DFT results

Ti₃Si₅C₈ (P4̄, No. 81); DFT-r2SCAN; mean atomic volume: 11.4 A^3/atom
BAl₃Sb₂As₂ (Amm2, No. 38); DFT-PBE; mean atomic volume: 23.9 A^3/atom
ScAlGa₂O₆ (R3, No. 146); DFT-r2SCAN; mean atomic volume: 10.0 A^3/atom
NbCoCu (Imma, No. 74), [001] axis strained uniaxially by -1.2%; PET-OMat-S (machine-learned potential); mean atomic volume: 13.3 A^3/atom
moncheite (platinum ditelluride); rev-vdW-DF2; mean atomic volume: 26.3 A^3/atom; vs experiment: volume = 24.43 Å³/atom (diffraction)
Ge2Si3C3Sn2 (R3m), -1% biaxial strain in the (0001) plane; DFT (LDA); mean atomic volume: 15.8 A^3/atom
fcc hafnium metal; DFT-PBEsol (remark: doubtful); mean atomic volume: 21.5 A^3/atom; vs experiment: Hf (P63/mmc): volume = 22.38 Å³/atom (diffraction)
Pb6SeTe5 (P2/m); GFN1-xTB (tight binding); mean atomic volume: 29.4 A^3/atom
Zn₅S₃Se₂ (R3m, No. 160); Stillinger-Weber (force field); mean atomic volume: 21.0 A^3/atom
SnZn₆SeTe₆ (Cm, No. 8); PET-OMAD-S (machine-learned potential); mean atomic volume: 26.9 A^3/atom
fcc gold; PW91; mean atomic volume: 17.9 A^3/atom; vs experiment: volume = 16.88 Å³/atom (293 K, diffraction)
Pd₂GeSi (Pmc2₁, No. 26); MACE-MPA-0 (machine-learned potential); mean atomic volume: 15.5 A^3/atom
β-tritin tetranitride, biaxial ε_∥ = -2%, (112̄0) plane; DFT (LDA); mean atomic volume: 15.6 A^3/atom
InAlGe (P63/mmc), at 8 GPa; DFT-PBEsol; mean atomic volume: 18.3 A^3/atom
h-boron nitride, [11̄00] axis strained uniaxially by -1.6%; DFT (LDA); mean atomic volume: 8.7 A^3/atom; vs experiment: unstrained BN (P63/mmc): volume = 9.04 Å³/atom (diffraction)
Ti₄CrMoN₆ (C2/m, No. 12), [100] axis strained uniaxially by +1.2%; DFT-PBEsol; mean atomic volume: 9.3 A^3/atom